Simulation summary

r2SCAN+D4 predicts that DyTh2 (space group P-3m1, trigonal) has a density of 10.94 g/cm³, an energy above competing phases of 38 meV/atom and a states at Fermi level of 1.09 per eV per atom.
r2SCAN gives fergusonite SmNbO4 (remark: without LO-TO splitting) a top optical phonon of 810 cm-1. As measured, it has a highest zone-centre phonon of 808.7 cm⁻¹ (polycrystal, Raman).